Computed values

Calculations on Gd₂Sc₂OsCl₄ (gadolinium scandium osmium chloride) (space group C2/c, monoclinic) with r²SCAN yield a largest local moment of 7.08 μ_B, a magnetization of 0.00 T and an E(lowest non-FM order) − E(FM) of -9 meV per magnetic atom. Calculations on EuCd2P2 (space group P-3m1) with r²SCAN yield a largest local moment of 6.83 μ_B, a magnetization of 0.70 T, an absolute DOS spin polarization at EF of 99 % and an E(lowest non-FM order) − E(FM) of 2 meV per magnetic atom. In experiments on it, the saturation moment per atom is 1.38 μB (trigonal CaAl2Si2-type, 1.8 K, magnetometry).